Computed values

Compound  Space group  Functional  Remark  Refractive index  Δn  experiment
CdCl2-type nickel chloride  No. 166  BLYP  it relaxed far from the starting structure; of the electrons alone, at long wavelengths  1.71  0.600  -
columbite calcium metaniobate  -  PBE+D3  of the electrons alone, at long wavelengths  2.17  0.138  refractive index 2.18 (fersmite, single crystal, greatest principal value)
Ba5Nb4O15  P-3m1  PBEsol  of the electrons alone, at long wavelengths  2.27  0.138  -
perovskite KMgF3  Pm-3m  HSE06+D3  of the electrons alone, at long wavelengths  1.41  0.000  refractive index 1.392 (at 589 nm)
monoclinic samarium phosphate  -  r2SCAN+D3  of the electrons alone, at long wavelengths  1.82  0.0660  -
eulytite-type bismuth germanate  -  r²SCAN  of the electrons alone, at long wavelengths  2.05  0.000  refractive index 2.15 (quoted scintillator value)